Computed values

When AlSiCN (P3m1) (+1.2% biaxial strain in the (0001) plane) is calculated with DFT-LDA, the V/N is 10.4 Å³ per atom.
When Ca1 Ga1 Sc1 Zn1 (F-43m) is calculated with r2SCAN meta-GGA, the V/N is 21.0 Å³ per atom.
We ran r2SCAN meta-GGA on Y2AsN (P4/mmm) and found that its V/N is 20.0 Å³ per atom.
We ran r2SCAN+SOC on Ge2 Sb1 Ti3 Zr3 (P-62m) and found that its V/N is 18.9 Å³ per atom.
We ran DFT (PBEsol) on Ge5 Sn3 (Cm) and found that its V/N is 27.1 Å³ per atom.
We ran HSE06 hybrid DFT on As5 Mn2 P3 (P1) and found that its V/N is 16.4 Å³ per atom.
When S3 Se1 Sn1 Sr2 (Ama2) is calculated with MACE-MPA-0 (machine-learned potential), the V/N is 28.6 Å³ per atom.
We ran PET-OMat-S (machine-learned potential) on Cu1 S3 Sr1 Y1 (Cmcm) and found that its V/N is 21.9 Å³ per atom.
When iron(II) sulfide (P4/nmm) (uniaxial strain ε = +1% along [100]) is calculated with r2SCAN+D3(BJ), the V/N is 15.7 Å³ per atom. In experiments on unstrained FeS (P4/nmm), the volume is 16.98 Å³/atom (diffraction).
When As1 La2 O2 (I4/mmm) is calculated with WC, the V/N is 21.0 Å³ per atom.
We ran PET-OMAD-S (machine-learned potential) on GaB2NAs2 (P3m1) and found that its V/N is 13.0 Å³ per atom.
When Co6 Hf1 Nb1 Sc4 (I4/mmm) is calculated with HSE06 hybrid DFT, the V/N is 16.2 Å³ per atom.